First-principles data

Compound	Symmetry	System	Functional	Remark	Result	experiment
Na$_2$Ga$_2$O$_2$SSe	Pm	under biaxial strain of +2% in the (001) plane	r2SCAN	-	static permittivity 7.0	-
wurtzite zinc selenide	P6$_3$mc	at 1 gigapascals	PBEsol	-	bulk modulus 70 GPa	ZnSe (zincblende, F-43m) at ambient pressure: bulk modulus 62 GPa (ultrasonic)
zinc-blende BP	F-43m	-0.8% uniaxial strain along [001]	HSE06	-	calculated smallest direct gap 4.260 eV; energy relative to the unstrained cell 0.783 meV/atom; uniaxial stress, positive in tension -2.706 GPa	BP (F-43m): smallest direct gap 4.25 eV (film, photo- and electroreflectance)
SnSTe	F$\bar{4}$3m	-	HSE06	doubtful	calculated smallest direct gap 0.483 eV	-
Cs2MoCl4Br2	I4/mmm	-	PET-OMat-S (machine-learned potential)	-	elastic constant C44 4.88 GPa; Poisson's ratio (Hill average) 0.284; longitudinal speed of sound in a polycrystal 1.988 km/s; transverse speed of sound in a polycrystal 1.092 km/s; elastic Debye temperature 111.0 K	-
HfZrCSb	P6$_3$mc	-	HSE06	-	volume 17.5 Å³ per atom	-
K$_3$AgO$_2$	Ibam	-	vdW-DF-cx	-	volume 20.4 Å³ per atom	K3AgO2 (P212121): volume 21.24 Å³/atom (diffraction)
Sn3SeTe2	Immm	on the lattice of Pb3SeTe2	r2SCAN	doubtful: the gap is so narrow that the bands may be crossed or inverted	calculated smallest direct gap 0.107 eV	-
AlBiO$_4$	P3$_1$21	-	r2SCAN	-	volume 15.4 Å³ per atom	-
Na$_2$YSbTe$_4$	P2/m	-	PBEsol	without LO-TO splitting	top optical phonon 180 cm⁻¹	-
Ti4AuAg	P4/mmm	-	AM05	-	energy of formation -0.21 eV per atom	-
Sn$_3$GeSe$_4$	Pm	-	r2SCAN+rVV10	-	lowest optical phonon at the zone centre (negative if imaginary) 34.22 cm⁻¹	-